Calculated properties

elpasolite Cs2KCuF6 by HSEsol → maximum spin magnetic moment on a single atom 1.298 μ_B
Ag1 Fe1 I4 in I-4, No. 82 by hybrid DFT (HSE06) (remark: not the ground state) → maximum spin magnetic moment on a single atom 3.844 μ_B
Cr1 F6 Ge1 In1 in P3, No. 143 by rVV10 → maximum spin magnetic moment on a single atom 2.473 μ_B
Br6 Hf1 V1 in P-31m, No. 162 by DFT (LDA) → maximum spin magnetic moment on a single atom 2.281 μ_B
Ir1 O4 Rb4 in C2/m, No. 12 by hybrid DFT (HSE06) → maximum spin magnetic moment on a single atom 1.433 μ_B
Cd1 Mn4 Se4 Te1 in Cm, No. 8 by hybrid DFT (HSE06) (remark: not the ground state) → maximum spin magnetic moment on a single atom 4.566 μ_B
Li2 Mn1 Se4 Sn1 in I-4, No. 82, (001)-plane biaxial strain: +3%, cell clamped out of plane by RS-DDH → maximum spin magnetic moment on a single atom 4.549 μ_B
F6 N1 O2 Ru1 in Cmmm, No. 65, P = 3 GPa by r²SCAN+rVV10 → maximum spin magnetic moment on a single atom 1.808 μ_B
Co1 Nb1 O6 V1 in P1, No. 1 by DFT-PBEsol → maximum spin magnetic moment on a single atom 2.456 μ_B
Fe2 Mg1 O3 in C2/m, No. 12, P = 4.5 GPa by r²SCAN+SOC (remark: not the ground state) → maximum spin magnetic moment on a single atom 3.549 μ_B, magnitude of the largest atomic orbital magnetic moment 0.062 μ_B
Cu1 O2 S1 Si1 in Pmc21, No. 26, P = 1 GPa by r²SCAN+rVV10 (remark: doubtful: the k-mesh, or the interpolation on it, may be too coarse) → maximum spin magnetic moment on a single atom 0.258 μ_B
C5 Cr1 Si3 Ti1 in P3m1, No. 156, under biaxial strain of -1% in the (0001) plane by r²SCAN+rVV10 → maximum spin magnetic moment on a single atom 1.783 μ_B, E_strain 3.308 meV per atom, average of the two in-plane principal stresses (tension taken as positive) -4.867 GPa
Ni2 O6 Sb1 Sc1 in R3, No. 146 by hybrid DFT (HSE06) (remark: not the ground state) → maximum spin magnetic moment on a single atom 1.743 μ_B [lab value: ordered moment 1.72 μB (for Ni, 4 K, neutron powder diffraction)]
Ba2 La1 O6 Ru1 in R-3, No. 148, under biaxial strain of -0.75% in the (0001) plane by hybrid DFT (HSE06) (remark: not the ground state) → maximum spin magnetic moment on a single atom 1.882 μ_B, E_strain 0.999 meV per atom, average of the two in-plane principal stresses (tension taken as positive) -1.354 GPa [lab value: unstrained Ba2 La1 O6 Ru1 (P-1): ordered moment 1.96 μB (powder, for Ru, neutron diffraction)]
hexagonal Gd2O3 in P-3m1, No. 164, under +3.38% shear between [1-100] and [0001] by PBEsol+SOC → maximum spin magnetic moment on a single atom 6.736 μ_B, magnitude of the largest atomic orbital magnetic moment 0.016 μ_B
La1 Na1 O4 V1 in P4/nmm, No. 129, -1.5% [001] uniaxial strain by TM (remark: not the ground state) → maximum spin magnetic moment on a single atom 0.924 μ_B